{"formula": "TaCo4Al3", "sg": "I4/mmm", "xc": "DFT-PBEsol", "remark": "without LO-TO splitting", "highest zone-center phonon frequency [cm⁻¹]": 380}
{"formula": "GaAl4N2P3(100) surface", "sg": "I-4m2", "case": "3.6 Å film", "xc": "HISS", "calculated band gap [eV]": 2.45}
{"formula": "Nb3CN2(110) surface", "sg": "P21", "case": "8.8 Å film", "xc": "r²SCAN+D3(BJ)", "surface energy [J/m²]": 3.41}
{"formula": "MgScCuZn(110) surface", "sg": "F-43m", "case": "6.8 Å film", "xc": "DFT-r2SCAN", "density of states within about 0.2 eV of the Fermi level [states/eV per atom]": 0.636}
{"formula": "orthorhombic ZnGeN2", "sg": "Pna21", "lab value": "band gap = 3.2 eV (powder, diffuse reflectance at room temperature)", "xc": "DFT-PBEsol", "calculated widest gap near the Fermi level [eV]": 1.814, "calculated gap between filled and empty levels [eV]": 1.814}
{"formula": "barium tungstate", "sg": "C2/c", "case": "niobium substitutional on tungsten, 1 in 4", "xc": "DFT-r2SCAN", "net spin moment of the cell [μB]": 1, "largest spin moment on one atom [μB]": 0.218}
{"formula": "Sr2CaMg3(110) surface", "sg": "P4/mmm", "case": "11.5 Å film", "xc": "r²SCAN+rVV10", "surface energy [J/m²]": 0.61}
{"formula": "Co2In3AgCu4", "sg": "Amm2", "xc": "MACE-MPA-0 (machine-learned potential)", "remark": "doubtful: the cell and its end members may not have kept one structure", "energy of mixing from CoAg2Cu2 and CoIn2Cu2 in the I4/mmm structure [meV/atom]": -12.57}
{"formula": "VPd9Zn2", "sg": "P4/mmm", "case": "neutral zinc vacancy, 48-atom cell, from the pure elements", "xc": "DFT-PBEsol", "formation energy [eV]": 2.79}
{"formula": "CaPtAs(11-20) surface", "sg": "P-6m2", "case": "4.2 Å film", "xc": "DFT-HSE06", "density of states within about 0.2 eV of the Fermi level [states/eV per atom]": 0.444}
{"formula": "RuNi4", "sg": "I4/m", "case": "(110) surface, 11.9 Å film", "xc": "DFT-HSE06", "work function [eV]": 4.69}
{"formula": "Sc3SiTe2(010) surface", "sg": "C2/m", "case": "12.0 Å film", "xc": "DFT (LDA)", "remark": "doubtful: it includes the strain energy of another functional's geometry", "surface energy [J/m²]": 1.58}
{"formula": "BaSrBiSbO6", "sg": "R3", "case": "neutral oxygen vacancy (4-fold site), 30-atom cell", "xc": "r²SCANh", "calculated widest gap near the Fermi level [eV]": 2.440, "calculated gap between filled and empty levels [eV]": 2.440}
{"formula": "CaNi2O5", "sg": "Cmcm", "case": "copper substitutional on nickel, 25% Cu", "xc": "DFT-r2SCAN", "remark": "not the ground state; doubtful", "net spin moment of the cell [μB]": 6.101}
{"formula": "AuPS2", "case": "neutral sulfur antisite on the phosphorus site in a sheet, 32-atom cell", "xc": "MS0", "net spin moment of the cell [μB]": 1, "largest spin moment on one atom [μB]": 0.119}
{"formula": "Fe3Al2Si(10-10) surface", "sg": "P63/mmc", "case": "4.1 Å film", "xc": "DFT-r2SCAN", "density of states within about 0.2 eV of the Fermi level [states/eV per atom]": 0.574, "spin polarisation near the Fermi level [%]": -56.28, "largest spin moment on one atom [μB]": 2.664}
{"formula": "ZnSiAsP", "sg": "I212121", "xc": "evGW@r²SCAN", "calculated band gap [eV]": 1.90}
{"formula": "MnZn2WO6", "sg": "R3", "xc": "DFT-HSE06", "remark": "not the ground state", "calculated widest gap near the Fermi level [eV]": 2.966, "calculated gap between filled and empty levels [eV]": 2.966, "largest spin moment on one atom [μB]": 4.366}
{"formula": "MgMo2Si2(100) surface", "sg": "P4/mbm", "case": "9.9 Å film", "xc": "rev-vdW-DF2", "work function [eV]": 4.24}
{"formula": "SnZn2Sb2(100) surface", "sg": "I4cm", "case": "12.5 Å film", "xc": "DFT-r2SCAN", "surface energy [J/m²]": 0.35}
{"formula": "MgScRhPd", "case": "thin film exposing the (110) face, about 11 Å thick", "xc": "HISS", "work function [eV]": 4.04}
{"formula": "Hf3Ni4Ge2Si2", "sg": "Immm", "xc": "PET-OMat-S (machine-learned potential)", "volume [Å³ per atom]": 14.5}
{"formula": "MoNi8", "sg": "I4/mmm", "case": "(100) surface, 11.2 Å film", "xc": "HISS", "calculated band gap [eV]": 0.00}
{"formula": "Zr3Ag5", "case": "thin film exposing the (110) face, about 7 Å thick, with Zn for the outermost Ag", "xc": "DFT-HSE06", "density of states within about 0.2 eV of the Fermi level [states/eV per atom]": 0.512}
{"formula": "PuCoC2(010) surface", "sg": "Amm2", "case": "9.0 Å film", "xc": "DFT-PBEsol", "remark": "doubtful", "mean distance to the nearest neighbour [Å]": 1.797, "distance between the film's outermost nuclei [Å]": 7.910, "shortest distance between two atoms [Å]": 1.355}
{"formula": "TiVRu", "sg": "I4mm", "case": "niobium substitutional on titanium, 1 in 9", "xc": "DFT-PBEsol", "substitution energy [eV]": 0.57}
{"formula": "rutile-like cobalt(II) dicyanamide", "case": "aluminum substitutional on cobalt, 1 in 4", "xc": "DFT-HSE06", "remark": "doubtful: it includes the strain energy of another functional's geometry", "substitution energy [eV]": -0.98}
{"formula": "Mg2FeRh4Ge", "sg": "P4/mmm", "case": "neutral iron vacancy, 32-atom cell", "xc": "r²SCAN+rVV10", "density of states within about 0.4 eV of the Fermi level [states/eV per atom]": 0.350, "spin polarisation near the Fermi level [%]": 0.78, "net spin moment of the cell [μB]": 13.81, "largest spin moment on one atom [μB]": 3.551}
{"formula": "W2Mo(101) surface", "sg": "I4/mmm", "case": "11.9 Å film", "xc": "DFT-PBEsol", "work function [eV]": 4.18}
{"formula": "Ni5GaBi", "sg": "P4/mmm", "case": "neutral bismuth antisite on the nickel site (12-fold site), 28-atom cell", "xc": "DFT-r2SCAN", "density of states within about 0.4 eV of the Fermi level [states/eV per atom]": 0.558}
{"formula": "ordered Ta0.5Nb0.5Mo", "sg": "P4/mmm", "case": "hafnium substitutional on tantalum, 1 in 8", "xc": "DFT-HSE06", "density of states within about 0.4 eV of the Fermi level [states/eV per atom]": 0.638}
{"formula": "MnV5B8", "sg": "C2", "xc": "DFT-PBEsol", "formation energy [eV per atom]": -0.81}